First-principles data

Within DFT (PBE), MnGe₃S₂Se₂ (Imm2) (+3% biaxial strain in the (001) plane) is found to have a length of lattice vector a of 5.655 Å, a unit cell dimension b of 5.690 Å, a length of lattice vector c of 10.89 Å, a D_calc of 4.692 g/cm³, an average nearest-neighbor distance ⟨dNN⟩ of 2.601 Å and a minimum first-shell coordination distance d_min of Mn of 2.501 Å. InGaS₂ (P6̄m2) (at 0.5 GPa) was studied in PBEsol+D3, where its volume per atom equals 22.7 A^3/atom. Ru₂NiSi₆ (I4/mmm) was studied in DFT (PBEsol), where its ΔHf equals -0.39 eV per atom. Within DFT (PBEsol), SnP (P3̄m1) is found to have a volume per atom of 24.7 A^3/atom. Experiment gives unstrained GaSe (P63mc) a volume of 24.41 Å³/atom (diffraction). delta-GaSe (P6₃mc) (+3% biaxial strain in the (0001) plane) was studied in MACE-MPA-0+D3(BJ) (machine-learned potential), where its volume per atom equals 25.8 A^3/atom. Within PBE0@PBE, Ge₄SSe₂Te (Pm) (-1% biaxial strain in the (001) plane) is found to have a calculated minimum direct band gap of 1.712 eV. Within PBE+D3(BJ), GaTaAs₂Br₂ (Pm) (at 0.5 GPa) is found to have a volume per atom of 22.6 A^3/atom. Within vdW-DF, a two-dimensional crystal of LiBr is found to have an average in-plane Young's modulus of the sheet of 10.74 N/m. TlNbSe₂Te₂ (P6̄m2) was studied in rev-vdW-DF2, where its volume per atom equals 25.7 A^3/atom. Within DFT (r2SCAN), Ni4GeSi3 (R3) (-1% biaxial strain in the (0001) plane) is found to have a volume per atom of 11.4 A^3/atom. Within DFT (r2SCAN), HfNi₄Sn (F4̄3m) (+2% biaxial strain in the (001) plane, other dimensions held) is found to have a D(E) averaged from about 0.2 eV below to about 0.2 eV above EF of 0.861 states/eV per atom, a ΔE vs. the undeformed cell of 12.74 meV atom⁻¹ and a mean in-plane stress (negative in compression) of 7.471 GPa. Bi₅SbSe₄Te₅ (Cm) was studied in DFT-LDA, where its length of lattice vector a equals 21.97 Å, its unit cell dimension b equals 4.233 Å, its length of lattice vector c equals 10.84 Å, its D_calc equals 7.799 g/cm³, its average nearest-neighbor distance ⟨dNN⟩ equals 2.938 Å and its ∠(a, c) of the conventional cell equals 116.4 deg. Measurements on MoTe2 (P21/m) find a formation enthalpy of -84 kJ/mol (powder, 298.15 K, quoted from O'Hare and Hope). MoTe₂ (Pa3̄) was studied in r2SCAN+rVV10 (remark: doubtful: it includes the strain energy of another functional's geometry), where its ΔHf equals -0.06 eV per atom. When SbNbO4 (Pna21) at ambient pressure is measured, the volume is 13.47 Å³/atom (diffraction). SbNbO₄ (Cmmm) (at 12 GPa) was studied in DFT (PBE), where its volume per atom equals 13.0 A^3/atom. Within PBEsol+SOC, Al₃InSb₄ (Pm3̄m) is found to have a D(E) averaged from about 0.2 eV below to about 0.2 eV above EF of 0.506 states/eV per atom. Hf₂ZrSnO₈ (Pmm2) was studied in DFT (PBEsol), where its D_calc equals 8.662 g/cm³, its average nearest-neighbor distance ⟨dNN⟩ equals 2.054 Å, its length of lattice vector a equals 3.565 Å, its unit cell dimension b equals 3.574 Å, its length of lattice vector c equals 10.45 Å and its mean distance d_avg of the 4 nearest atoms from the Sn site equals 2.057 Å. Within PBE+U, K₄MgFe₃F₁₂ (Cmmm) is found to have a magnetic moment per atom of 0.60 Bohr magnetons per atom. SiSb (P6̄m2) was studied in DFT (PBE), where its volume per atom equals 22.0 A^3/atom. Within DFT (PBE), a two-dimensional crystal of CdI₂ (+1% biaxial strain in its plane) is found to have a CBM depth below vacuum of 3.97 eV. Within DFT (r2SCAN), Ba2SrTi3O9 (Pmm2) (+0.5% uniaxial strain along [100]) is found to have a calculated bandgap of 2.24 eV. Within MACE-MPA-0 (machine-learned potential), HfNiSi2 (P4/mmm) is found to have an elastic stiffness c44 of 79.30 GPa, a VRH Poisson's ratio of 0.353, a longitudinal sound velocity vl (polycrystalline) of 5.383 km s⁻¹, a speed of sound (shear waves, polycrystal) of 2.563 km s⁻¹ and a Debye temperature ΘD from the average sound velocity of 355.5 K. In₃P₂As (Pmm2) (+2% biaxial strain in the (001) plane, other dimensions held) was studied in DFT (PBEsol), where its calculated bandgap equals 0.00 eV. Within rigid-ion Morse (force field), Zr₃TiO₈ (P4̄m2) (remark: doubtful) is found to have a volume per atom of 10.8 A^3/atom. SnGeTe₂ (Pmn2₁) (+1.6% biaxial strain in the (010) plane) was studied in DFT-LDA, where its calculated minimum direct band gap equals 0.403 eV. AgNO₃ (R3m) was studied in DFT (r2SCAN), where its calculated bandgap equals 1.94 eV. Within DFT (PBE), BaAg₂ZrTe₄ (Cmm2) (+2% uniaxial strain along [100]) (remark: without LO-TO splitting) is found to have a highest phonon wavenumber at q = 0 (without LO–TO splitting) of 229 1/cm. LaInSc₂O₆ (R3) was studied in MACE-MPA-0 (machine-learned potential), where its minimum optical phonon frequency ω_min at the Γ point (imaginary modes negative) equals 70.58 1/cm. Within MACE-MPA-0 (machine-learned potential), MgZn2Te3 (Imm2) is found to have a ΔHf of -0.62 eV per atom. Within DFT (PBEsol), CsCl-type RuSi (Pm-3m) (+2% biaxial strain in the (001) plane, other dimensions held) (remark: without LO-TO splitting) is found to have a highest phonon wavenumber at q = 0 (without LO–TO splitting) of 208 1/cm. TaRuS₄ (P2₁/c) (at 5 GPa) was studied in DFT (r2SCAN), where its volume per atom equals 16.3 A^3/atom. Within DFT (r2SCAN), ZrMoP₂ (Imm2) (+1.5% uniaxial strain along [001], other dimensions held) is found to have a D(E) averaged from about 0.2 eV below to about 0.2 eV above EF of 0.242 states/eV per atom. Within DFT (PBE), SrTiO3 (Pm-3m) (on the lattice of SrHfO3) is found to have an average nearest-neighbor distance ⟨dNN⟩ of 2.241 Å and a mean distance d_avg of the 6 nearest atoms from the Ti site of 2.069 Å.